Computed values

| formula | symmetry | system | method | volume per atom [A^3/atom] | experiment |
|---|---|---|---|---|---|
| Mg<sub>2</sub>O<sub>6</sub>SeTi | No. 2 | NSP calculation | r2SCAN+rVV10 | 12 | - |
| O<sub>6</sub>TiV<sub>2</sub> | No. 139 | - | r2SCAN+U | 9 | - |
| AgGa<sub>3</sub>Y<sub>4</sub> | No. 2 | - | r²SCAN | 24 | - |
| AuBO2 | P21/c | - | r²SCAN | 14 | - |
| CCrTa | No. 129 | NSP calculation | r²SCAN | 11 | - |
| Sr5Ca2Hf7(BO3)14 | P-1 | - | PBE0 | 12 | - |
| LiPb4MnTa5S11 | R3m | - | r²SCAN | 21 | - |
| O<sub>7</sub>SbTa<sub>2</sub> | No. 1 | - | r2SCAN+rVV10 | 12 | - |
| Nb<sub>2</sub>O<sub>6</sub>Se | No. 35 | - | r2SCAN+rVV10 | 15 | - |
| NbO<sub>2</sub>Sr | No. 139 | - | r²SCAN | 16 | - |
| LiNa<sub>2</sub>O<sub>4</sub>V | No. 82 | - | r²SCAN | 13 | - |
| Mg4NiO5 | I4/m | - | r2SCAN+U | 9 | - |
| CoFe<sub>3</sub>Hf<sub>2</sub> | No. 194 | - | revTPSS | 14 | - |
| copper pyrophosphate (Cu<sub>2</sub>P<sub>2</sub>O<sub>7</sub>) | No. 2 | - | r2SCAN+rVV10 | 11 | Cu2P2O7 (C2/m): volume = 10.91 Å³/atom (diffraction) |
| PtSb<sub>4</sub>Zr<sub>2</sub> | No. 63 | - | r2SCAN+rVV10 | 23 | - |
| BaCuInRaS<sub>4</sub> | No. 14 | NSP calculation | r²SCAN | 27 | - |
| Ba<sub>2</sub>MoO<sub>6</sub>Tc | No. 225 | - | r²SCAN | 13 | - |
| Cr<sub>2</sub>IrSe<sub>5</sub> | No. 6 | - | r2SCAN+rVV10 | 20 | - |
| As<sub>3</sub>Ca<sub>3</sub>Zr<sub>2</sub> | No. 139 | - | r²SCAN | 25 | - |
| Co2B6O9F3(NO3) | P1 | - | r2SCAN+U+rVV10 | 10 | - |
| δ-MoN | P63mc | - | r²SCAN | 10 | volume = 10.01 Å³/atom (diffraction) |
| Lu2RuO5 | P42/m | no spin | r²SCAN | 12 | - |
| In<sub>4</sub>N<sub>5</sub>Y | No. 4 | - | r²SCAN | 16 | - |
| Cr4InGeC2 | P63/mmc | - | r²SCAN | 13 | - |
| CoGa<sub>2</sub>Se<sub>3</sub> | No. 12 | - | r2SCAN+rVV10 | 22 | - |
| O<sub>5</sub>Pt<sub>2</sub>Se | No. 2 | - | r2SCAN+rVV10 | 14 | - |
| N<sub>3</sub>Nb<sub>2</sub>V | No. 194 | - | r²SCAN | 10 | - |
| Ge<sub>3</sub>InN<sub>3</sub> | No. 11 | - | r²SCAN | 15 | - |
| Fe<sub>4</sub>NiO<sub>16</sub>W<sub>3</sub> | No. 5 | - | r2SCAN+U | 11 | - |
| AlIS | No. 29 | - | rev-vdW-DF2 | 31 | - |
| BGd<sub>5</sub>Si<sub>3</sub> | No. 193 | - | r²SCAN | 23 | - |
| AlSi4C4N | R3m | - | r²SCAN | 10 | - |